Computed values

Ga8Ag3La3 (space group Immm, No. 71); r²SCAN; mean atomic volume: 20.5 Å³ per atom
lammerite (Cu3As2O8); r2SCAN+U; mean atomic volume: 11.4 Å³ per atom [experiment: volume = 11.37 Å³/atom (diffraction)]
Al2Rh2NiMnTi2 (space group P-4m2, No. 115); r²SCAN; mean atomic volume: 13.2 Å³ per atom
InPbRbBr6 (space group P-31c, No. 163); r2SCAN+rVV10; mean atomic volume: 37.4 Å³ per atom
Ag3PdBr2Cl6 (space group C2/m); r²SCAN; mean atomic volume: 23.9 Å³ per atom
C26H24Cl2N8NiO10S2 (space group P-1, No. 2); r2SCAN+rVV10; mean atomic volume: 10.2 Å³ per atom
InK2Cs3Cl6 (space group C2/m, No. 12); r2SCAN+rVV10; mean atomic volume: 35.7 Å³ per atom
Fe3Sc2Si (space group R-3m, No. 166); r²SCAN; mean atomic volume: 14.5 Å³ per atom
Ga4Cu15Si (space group P4/mmm, No. 123); r²SCAN; mean atomic volume: 12.0 Å³ per atom
PrScS3 (space group Pnma); r²SCAN; mean atomic volume: 22.6 Å³ per atom
ThIn2BaBr8 (space group Pmmm, No. 47); r2SCAN+rVV10; mean atomic volume: 34.9 Å³ per atom
Sn2HgI4 (space group R-3m, No. 166); r2SCAN+rVV10; mean atomic volume: 40.4 Å³ per atom
PbC2O4 (space group P-1); r2SCAN+rVV10; mean atomic volume: 12.8 Å³ per atom
Al3Pd2Ru (space group P4/mmm, No. 123); r²SCAN; mean atomic volume: 13.8 Å³ per atom
PdPt15Cu4 (space group P4/mmm); r²SCAN; mean atomic volume: 14.6 Å³ per atom
BaRhF6 (space group R-3); r²SCAN; mean atomic volume: 15.9 Å³ per atom